First-principles data

1. Al2Se5 (aluminum selenide) (I4/m, No. 87): DFT-r2SCAN volume 25 Å³/atom
2. Al-Pd-Au compound AlPdAu6 (I4/mmm, No. 139): PET-OMat-S (machine-learned potential) volume 17 Å³/atom
3. Al4BNPAs3 (Cm): r²SCAN+SOC volume 18 Å³/atom
4. spinel CdIn2O4 (Fd-3m), -2.4% biaxial strain in the (111) plane: MACE-MPA-0 (machine-learned potential) volume 14 Å³/atom [measured: unstrained CdIn2O4 (Fd-3m): volume 13.75 Å³/atom (diffraction)]